Simulation summary

Rb6GaAlO6 [Cm], -2.4% biaxial strain in the (001) plane | DFT (PBE) | atomic volume 20.3 Å3/atom
Cd2SeTe [P3m1] | PET-MAD-S 1.6 (machine-learned potential) | atomic volume 32.0 Å3/atom
rock-salt SrS [Fm-3m] | DFT-LDA | atomic volume 25.7 Å3/atom [lab value: volume 27.26 Å³/atom (diffraction)]
orthorhombic Hf₂ScNaO₆ [Pmm2] | vdW-DF2 | atomic volume 14.4 Å3/atom
hexagonal Cs₆PAs [P6̄m2] | PET-OMat-S (machine-learned potential) | atomic volume 49.9 Å3/atom
tetragonal TiHfPb₂O₆ [I4/m], -2.25% isotropic strain within the (001) plane | PET-OMat-S (machine-learned potential) | atomic volume 13.0 Å3/atom
tetragonal AlInSb₂ [P4̄m2], P = 8 GPa | r2SCAN+D3(BJ) | atomic volume 28.2 Å3/atom
cubic ZnCuBe₄ [F4̄3m] | DFT (PBEsol) | atomic volume 9.1 Å3/atom
orthorhombic CoMnB₃ [Cmcm] | DFT (PBE) | atomic volume 7.7 Å3/atom
orthorhombic PtRu₅ [Pmmn], +0.75% isotropic strain within the (001) plane | r2SCAN meta-GGA | atomic volume 14.0 Å3/atom
Pb3Ti2SnO9 [Pm] | LAK | atomic volume 13.5 Å3/atom
CaCu5-type lanthanum pentanickel | DFT (PBE) | atomic volume 14.4 Å3/atom [lab value: volume 14.42 Å³/atom (diffraction)]